{"formula": "Mo2SeS3", "case": "two-dimensional crystal", "xc": "r2SCAN meta-GGA", "hole conductivity effective mass (directional harmonic mean) [mₑ]": 0.577}
{"formula": "vacancy-ordered double perovskite rubidium hexachlorostannate", "case": "+3% strain along [110], no Poisson relaxation", "xc": "DFT (PBEsol)", "strain energy per atom [meV atom⁻¹]": 1.582, "uniaxial stress σ (positive in tension) [GPa]": 0.550}
{"formula": "YInGa2Al2P6", "sg": "Cm", "case": "-2.4% biaxial strain in the (010) plane, other dimensions held", "xc": "DFT (PBEsol)", "theoretical minimum direct energy gap [eV]": 1.209}
{"formula": "indium gallium aluminum nitride In2GaAlN4", "sg": "#121", "xc": "HSE06@PBE", "theoretical minimum direct energy gap [eV]": 1.668}
{"formula": "manganese platinum boride Mn3Pt9B5", "sg": "#38", "xc": "DFT (PBE)", "formation energy [eV atom⁻¹]": -0.26}
{"formula": "TaNbP2", "sg": "P3m1", "xc": "PET-MAD-S 1.6 (machine-learned potential)", "wavenumber of the lowest-lying optical phonon at the Brillouin zone centre (negative if imaginary) [cm^-1]": -71.53}
{"formula": "SbNi2GaO6", "sg": "#146", "xc": "PBE+U", "unit-cell parameter a [Å]": 5.168, "unit cell dimension c [Å]": 13.83}
{"formula": "Na3ClI2", "sg": "#164", "case": "+3% biaxial (0001) strain at constant perpendicular cell length", "xc": "DFT (PBE)", "wavenumber of the lowest-lying optical phonon at the Brillouin zone centre (negative if imaginary) [cm^-1]": 38.85, "relative permittivity ε_r (electronic contribution, averaged over directions)": 3.027}
{"formula": "hafnium vanadium carbide HfV4C3", "sg": "#194", "case": "under an applied pressure of 7.5 GPa", "xc": "r2SCAN meta-GGA", "volume [A^3/atom]": 10.8}
{"formula": "lanthanum zinc tin carbide La6ZnSnC2", "sg": "#123", "xc": "PBE+D3", "electronic DOS in a window of about ±0.2 eV centered on the Fermi energy [states/eV per atom]": 0.879}
{"formula": "cesium gold selenide CsAuSe", "sg": "#63", "case": "(001) in-plane biaxial strain of +2.25%", "xc": "PBE0@PBE", "theoretical minimum direct energy gap [eV]": 3.476}
{"formula": "Mg2SnSiO6", "sg": "#146", "xc": "DFT (PBEsol)", "unit-cell parameter a [Å]": 5.043, "unit cell dimension c [Å]": 13.62, "ρ_calc [g cm⁻³]": 4.838, "⟨d_NN⟩ [Å]": 1.882}
{"formula": "cubic boron arsenide", "case": "[001], [110] shear strain component = +1.12%", "xc": "PET-OMat-S (machine-learned potential)", "wavenumber of the lowest-lying optical phonon at the Brillouin zone centre (negative if imaginary) [cm^-1]": 682.2}
{"formula": "BiSb3SeTe5", "sg": "#8", "xc": "r2SCAN+D3(BJ)", "formation energy [eV atom⁻¹]": -0.20}
{"formula": "lanthanum yttrium nitride LaYN2", "sg": "#123", "xc": "PET-OMat-S (machine-learned potential)", "volume [A^3/atom]": 16.8}
{"formula": "RuIr3Si8", "sg": "C2/m", "xc": "PET-OMat-S (machine-learned potential)", "wavenumber of the lowest-lying optical phonon at the Brillouin zone centre (negative if imaginary) [cm^-1]": 71.45}
{"formula": "SiGe", "sg": "#186", "case": "(0001) in-plane biaxial strain of -4.5%", "xc": "r2SCAN meta-GGA", "strain energy per atom [meV atom⁻¹]": 62.90, "⟨σ_∥⟩ (tension positive) [GPa]": -11.29}
{"formula": "Mg2Sn2SiO8", "sg": "#12", "xc": "DFT (PBE)", "formation energy [eV atom⁻¹]": -2.04}
{"formula": "rhenium molybdenum oxide ReMoO6", "sg": "#123", "case": "(001) in-plane biaxial strain of +1%", "xc": "r2SCAN meta-GGA", "electronic DOS in a window of about ±0.2 eV centered on the Fermi energy [states/eV per atom]": 0.160, "strain energy per atom [meV atom⁻¹]": 5.772, "⟨σ_∥⟩ (tension positive) [GPa]": 6.516}
{"formula": "NaLaTi2O6", "sg": "P4/mmm", "case": "on the lattice of NaLaZr2O6", "xc": "revPBE", "theoretical bandgap [eV]": 1.61}
{"formula": "lead carbonate (PbCO3)", "sg": "#160", "xc": "HSE06 hybrid DFT", "theoretical bandgap [eV]": 4.86, "experiment": "PbCO3 (Pnma): band gap = 4.4 eV"}
{"formula": "copper cobalt tin sulfide (Cu2CoSnS4)", "sg": "#42", "case": "under uniaxial strain of +3% in the [010] direction", "xc": "PBE0", "theoretical bandgap [eV]": 1.68}
{"formula": "aluminum scandium indium nitride Al2ScInN4", "sg": "#119", "xc": "DFT (PBEsol)", "formation energy [eV atom⁻¹]": -1.03}
{"formula": "hafnium germanate (HfGeO4)", "sg": "#119", "xc": "PET-OMat-S (machine-learned potential)", "remark": "without LO-TO splitting", "highest phonon wavenumber at q = 0 (without LO–TO splitting) [cm^-1]": 716}
{"formula": "ruthenium cobalt nickel silicide RuCoNi2Si8", "sg": "#65", "case": "under an applied pressure of 12 GPa", "xc": "revPBE", "electronic DOS in a window of about ±0.4 eV centered on the Fermi energy [states/eV per atom]": 0.242}
{"formula": "L10 iron palladium", "sg": "#123", "case": "under an applied pressure of 10 GPa", "xc": "DFT (PBEsol)", "unit-cell parameter a [Å]": 2.624, "unit cell dimension c [Å]": 3.655, "ρ_calc [g cm⁻³]": 10.71, "⟨d_NN⟩ [Å]": 2.604, "shortest Pd–neighbor distance in the first coordination shell [Å]": 2.604, "longest Pd–neighbour distance in the first coordination sphere [Å]": 2.624, "experiment": "FePd (L1_0, P4/mmm) at ambient pressure: a = 2.73, c = 3.73 Å (small primitive tetragonal cell)"}
{"formula": "Zn7S5Se2", "sg": "I-4m2", "case": "+3.38% shear strain between [001] and [100]", "xc": "DFT (PBEsol)", "⟨d_NN⟩ [Å]": 2.335, "shortest Se–neighbor distance in the first coordination shell [Å]": 2.405, "longest Se–neighbour distance in the first coordination sphere [Å]": 2.432}
{"formula": "HfNb2CN2", "sg": "#44", "case": "under uniaxial strain of +1.2% in the [010] direction", "xc": "DFT (PBEsol)", "electronic DOS in a window of about ±0.2 eV centered on the Fermi energy [states/eV per atom]": 0.322, "strain energy per atom [meV atom⁻¹]": 2.994, "uniaxial stress σ (positive in tension) [GPa]": 7.175}
{"formula": "ScMnCo", "sg": "Amm2", "xc": "r2SCAN+rVV10", "magnetization M [μ_B/atom]": 1.04}
{"formula": "double perovskite strontium magnesium tungstate", "sg": "#87", "case": "under uniaxial strain of +0.8% in the [001] direction", "xc": "DFT (PBEsol)", "theoretical minimum direct energy gap [eV]": 3.047, "experiment": "unstrained Sr2MgWO6 (I4/m): optical gap = 3.6 eV (at room temperature, from the onset of optical absorption)"}
{"formula": "rhombohedral antimony selenide", "xc": "PET-MAD-S 1.6+D3(BJ) (machine-learned potential)", "G_Hill [GPa]": 22.14, "E_Hill [GPa]": 55.61, "elastic modulus C11 [GPa]": 77.42, "elastic modulus C12 [GPa]": 21.61, "elastic modulus C13 [GPa]": 24.72, "elastic modulus C33 [GPa]": 50.40}
{"formula": "hafnium iron tin carbide Hf2Fe4SnC", "sg": "#123", "xc": "DFT (PBE)", "remark": "doubtful", "electronic DOS in a window of about ±0.2 eV centered on the Fermi energy [states/eV per atom]": 0.204}